Computed values

Mg8S7Se (space group P3m1), -0.5% uniaxial strain along [0001]; PBEsol; hole effective mass m<sub>h</sub>* harmonically averaged over directions 0.717 m₀; energy relative to the unstrained structure 0.121 meV per atom; uniaxial normal stress (compression negative) -0.329 GPa
rock salt lithium chloride (space group Fm-3m, No. 225), (001) biaxial strain, ε<sub>∥</sub> = +2%, ε<sub>⊥</sub> = 0; HSE06@PBE; computed direct band gap 7.536 eV [observed: unstrained LiCl (Fm-3m): band gap 9.4 eV]
Ti2MoFe (space group P2/m); PBE; average volume per atom 15 Å³/atom
Sb2STe2 (space group R3m), +2.25% biaxial strain in the (0001) plane, other dimensions held; SevenNet-0+D3(BJ) (machine-learned potential); energy relative to the unstrained structure 7.523 meV per atom; average in-plane normal stress (+ tensile, − compressive) 1.753 GPa
CsCl-type PdMg (space group Pm-3m); MACE-MPA-0 (machine-learned potential); average volume per atom 16 Å³/atom [observed: volume 15.78 Å³/atom (diffraction)]
tetragonal Nb1 W2 (space group I4/mmm, No. 139); PET-MAD-S 1.6 (machine-learned potential); average volume per atom 17 Å³/atom
hexagonal zinc selenide, uniaxial [0001] strain of +1%; HSE06@PBE; computed E<sub>g</sub> 2.4 eV [observed: unstrained ZnSe (wurtzite, P63mc): band gap 2.79 eV (0 K)]
monoclinic Ge4 Se1 Sn1 Te4 (space group Cm, No. 8), (010) in-plane biaxial strain of -2%; GLLB-SC (remark: doubtful: the k-points may have missed a band edge, or a crossing of bands); computed E<sub>g</sub> 0.6 eV
wurtzite zinc telluride (space group P6<sub>3</sub>mc, No. 186); LDA; computed E<sub>g</sub> 1.4 eV [observed: ZnTe (P63mc): band gap 2.3 eV (nanostructure, micro-photoluminescence of single nanowires at room temperature)]
MnCu4Al5 (space group Imma); PBE; cell parameter a 3.442 Å; b-axis lattice constant 3.928 Å; unit cell dimension c 39.83 Å
orthorhombic O1 Ta1 Te1 (space group Pmn2<sub>1</sub>, No. 31), under 5 GPa; PBEsol; cell parameter a 3.518 Å; b-axis lattice constant 5.226 Å; unit cell dimension c 5.542 Å; calculated density 10.58 g/cm³; avg. NN distance r<sub>NN</sub> 2.273 Å; minimum first-shell distance around O 2.032 Å
cubic Al2 Li1 Pd1 (space group Fm-3m, No. 225); r2SCAN; average volume per atom 14 Å³/atom [observed: volume 13.81 Å³/atom (diffraction)]
orthorhombic Co1 Ni1 Ru1 Si6 (space group Imm2, No. 44); PW91; density of states within about 0.2 eV of the Fermi energy 0.350 states/eV per atom
monoclinic Cl8 In1 Ta1 (space group P2, No. 3); PBE+D3(BJ); computed E<sub>g</sub> 2.6 eV
rhombohedral Bi2 La1 O6 Ti1 (space group R3, No. 146); PBE; calculated density 7.639 g/cm³; avg. NN distance r<sub>NN</sub> 2.133 Å; cell parameter a 6.167 Å; unit cell dimension c 13.87 Å; mean Ti-site bond distance (CN = 6) 2.057 Å
orthorhombic Mo1 S8 W3 (space group Imm2, No. 44), uniaxial [100] strain of -1%; PET-MAD-S 1.6+D3(BJ) (machine-learned potential); average volume per atom 18 Å³/atom